Simulation summary

| compound | symmetry | system | method | remark | result | measured |
|---|---|---|---|---|---|---|
| VCoSb | F-43m | - | vdW-DF-cx | doubtful | density of states within about 0.4 eV of the Fermi level 0.997 states/eV per atom; spin polarisation near the Fermi level 84.89 % | - |
| rock-salt yttrium monoarsenide | Fm3̄m | (001) surface, 11.7 Å film | DFT-PBE | - | density of states within about 0.2 eV of the Fermi level 0.090 states/eV per atom | - |
| trigonal InAl₂P₂As | P3m1 | (112̄0) surface, 4.0 Å film | PBE0@PBE | - | calculated band gap 3.41 eV | - |
| alpha-cristobalite germanium(IV) oxide | P4₁2₁2 | (001) surface, 10.8 Å film | rSCAN | - | ionization potential 8.40 eV | - |
| monoclinic ordered Sc₀.₅In₀.₅N | P2/m | - | SevenNet-l3i5 (machine-learned potential) | - | bulk modulus 178 GPa | - |
| orthorhombic MnCoPdNi | Pmm2 | - | DFT-PBEsol | without LO-TO splitting | highest zone-center phonon frequency 258 cm⁻¹ | - |
| FeNiB | Fmmm | (110) surface, 5.3 Å film | DFT-PBEsol | - | density of states within about 0.2 eV of the Fermi level 0.723 states/eV per atom; spin polarisation near the Fermi level -41.49 % | - |
| rock-salt barium monoselenide | Fm3̄m | neutral interstitial O, 32-atom cell | DFT-PBEsol | - | largest shift of a host atom 0.293 Å | - |
| CdZnTeSe | R3m | - | DFT-PBEsol | - | volume 28.1 Å³ per atom | - |
| 2H-tungsten(IV) selenide | P6₃/mmc | Cl substituting for Se, 1 in 16 | rev-vdW-DF2 | - | substitution energy 0.80 eV | - |
| orthorhombic silver(I) nitrite | Imm2 | 2D form, 5 layers | PET-OMAD-S+D3(BJ) (machine-learned potential) | - | cleavage energy 0.56 J/m² | - |
| rhombohedral ordered W₀.₅Mo₀.₅B₂ | R3m | (112̄0) surface, 9.0 Å film | DFT-PBEsol | - | density of states within about 0.2 eV of the Fermi level 0.410 states/eV per atom | - |
| cuprite red copper oxide | - | (111) surface, 10.0 Å film | PBEsol+D3(BJ) | - | ionization potential 4.91 eV | ionisation energy 5.78 eV ((111) face, 90 K, 6 eV laser photoemission) |
| tetragonal PtNi₃Al₄ | P4/mmm | (110) surface, 8.2 Å film | PET-OMat-S (machine-learned potential) | - | surface energy 1.40 J/m² | - |
| tetragonal Ta₂SiC | P4/mmm | - | PET-OMat-S (machine-learned potential) | - | volume 14.1 Å³ per atom | - |
| L12 Ag₃Au | - | - | DFT-PBEsol | - | density of states within about 0.4 eV of the Fermi level 0.270 states/eV per atom; energy of mixing from Ag and Au in the Fm-3m structure -45.24 meV/atom | - |